{"compound": "vanadium monosulfide", "space_group": "P-6m2", "method": "PBEsol", "ΔHf [eV atom⁻¹]": -1.05, "measured": "VS (phase not stated): formation enthalpy -188 kJ/mol, or -0.974 eV/atom (298 K)"}
{"compound": "CdSn₃O₄", "space_group": "P4mm", "method": "rev-vdW-DF2", "ΔHf [eV atom⁻¹]": -1.26}
{"compound": "Cu₂ZnSiO₄", "space_group": "P-3m1", "method": "PBE", "ΔHf [eV atom⁻¹]": -0.99}
{"compound": "ZrTi₆N₇", "space_group": "R-3m", "method": "PBE", "ΔHf [eV atom⁻¹]": -1.72}
{"compound": "Mg₂Cd₂Se₃Te", "space_group": "Pmm2", "method": "SevenNet-l3i5 (machine-learned potential)", "ΔHf [eV atom⁻¹]": -0.86}
{"compound": "ScAu₂", "space_group": "I4/mmm", "method": "LAK", "remark": "doubtful: it includes the strain energy of another functional's geometry", "ΔHf [eV atom⁻¹]": -0.74, "measured": "formation enthalpy -250.2 kJ/mol, or -0.8644 eV/atom (high-temperature direct synthesis calorimetry)"}
{"compound": "Zn₂CdTe₃", "space_group": "Cmc2₁", "method": "PBEsol+D3(BJ)", "remark": "doubtful: it includes the strain energy of another functional's geometry", "ΔHf [eV atom⁻¹]": -0.28}
{"compound": "Mg₄Sb₂Se", "space_group": "P4/mmm", "method": "LDA", "ΔHf [eV atom⁻¹]": -0.36}
{"compound": "silicon carbide", "space_group": "Imm2", "method": "rev-vdW-DF2", "ΔHf [eV atom⁻¹]": 0.46, "measured": "SiC (3C, F-43m): formation enthalpy -66.9 kJ/mol (300 K)"}
{"compound": "HgCd₂S₂Se", "space_group": "P3m1", "method": "LDA", "ΔHf [eV atom⁻¹]": -0.49}
{"compound": "theta-dinickel silicide", "space_group": "P6₃/mmc", "method": "PBEsol", "remark": "doubtful: it includes the strain energy of another functional's geometry", "ΔHf [eV atom⁻¹]": -0.59, "measured": "Ni2Si (δ, orthorhombic, Pnma): formation enthalpy -33.6 kcal/mol"}
{"compound": "ordered TaSi₀.₇₅Ge₀.₂₅", "space_group": "Pmmm", "method": "PBEsol", "remark": "doubtful: it includes the strain energy of another functional's geometry", "ΔHf [eV atom⁻¹]": -0.25}
{"compound": "In₂Ga₂P₃As", "space_group": "Cm", "method": "r2SCAN", "remark": "doubtful: it includes the strain energy of another functional's geometry", "ΔHf [eV atom⁻¹]": -0.42}
{"compound": "Hf₂RuTiO₈", "space_group": "C222", "method": "r2SCAN", "remark": "doubtful: it includes the strain energy of another functional's geometry", "ΔHf [eV atom⁻¹]": -2.89}
{"compound": "WMoS₃Se", "space_group": "P3m1", "method": "LDA", "ΔHf [eV atom⁻¹]": -1.00}
{"compound": "SrCaHf₂O₆", "space_group": "P4mm", "method": "PBE", "remark": "doubtful: it includes the strain energy of another functional's geometry", "ΔHf [eV atom⁻¹]": -3.23}